We ran PBEsol on trigonal AlCuNiZr [P-3m1] and found that its DOS within ~0.2 eV of EF is 0.527 states/eV per atom, its modulus of rigidity (Hill average) is 72.24 GPa, its polycrystalline Young's modulus (Hill) is 186.7 GPa, its energy difference ΔE with respect to the F-43m phase is -4.41 meV per atom, its Poisson's ratio (Hill) is 0.292 and its longitudinal sound velocity vl (polycrystalline) is 6.012 km s⁻¹.
We ran rMS-RPBEl on CdIn2HfO6 [R3] and found that its average electron effective mass is 0.26 m₀.
When Mg4PdIn [I422] is calculated with HSE06, the DOS within ~0.2 eV of EF is 0.282 states/eV per atom, the single-crystal elastic constant C11 is 56.93 GPa, the single-crystal elastic constant C12 is 72.42 GPa, the single-crystal elastic constant C13 is 29.24 GPa, the single-crystal elastic constant C33 is 125.3 GPa and the single-crystal elastic constant C44 is 23.19 GPa.
We ran N12 on trigonal TiSi4TaC6 [P3m1] and found that its E_form is -0.04 eV/atom.
When rhombohedral Pt3PdNi2Sb6 [R-3] is calculated with MACE-MPA-0 (machine-learned potential), the modulus of rigidity (Hill average) is 37.84 GPa, the polycrystalline Young's modulus (Hill) is 102.0 GPa, the largest normal-mode wavenumber at the simulation cell's Brillouin-zone center is 205.2 cm^-1, the mixing enthalpy with respect to P-3m1 NiPtSb2 and P-3m1 PdPtSb2 is 6.472 meV per atom, the Poisson's ratio (Hill) is 0.348 and the longitudinal sound velocity vl (polycrystalline) is 3.918 km s⁻¹.
We ran SOGGA11 on Nb2Mo4IrGa [Pm] and found that its E_form is -0.22 eV/atom.
When monoclinic LiKRbAs [P21/m] is calculated with HSE06 (remark: doubtful), the hole effective mass mh* harmonically averaged over directions is 3.217 m₀.
When AlB2-type MnB2 is calculated with r2SCAN, the net magnetization is 0.00 Bohr magnetons per atom. As measured, MnB2 (P6/mmm) has a saturation moment per atom of 0.0833 μB (AlB2 type, bulk magnetic measurements).
When tetragonal NiFe2Hf3 [P4/mmm] (under uniaxial strain of +1% in the [100] direction) is calculated with OFR2, the DOS within ~0.2 eV of EF is 0.781 states/eV per atom, the elastic strain energy is 1.096 meV per atom and the uniaxial tensile stress (negative in compression) is 2.466 GPa.
We ran optB88-vdW on B2 AlNi [Pm-3m] and found that its average volume per atom is 12.0 Å3/atom. In the lab, it shows a volume of 11.96 Å³/atom (diffraction).
We ran PET-MAD-S 1.6 (machine-learned potential) on Rb4KAgTe2H2 [I4/mmm] and found that its Debye temperature (elastic) is 159.8 K.
When tetragonal Ga2AgPdLa [I-4m2] is calculated with PBEsol, the average volume per atom is 19.8 Å3/atom.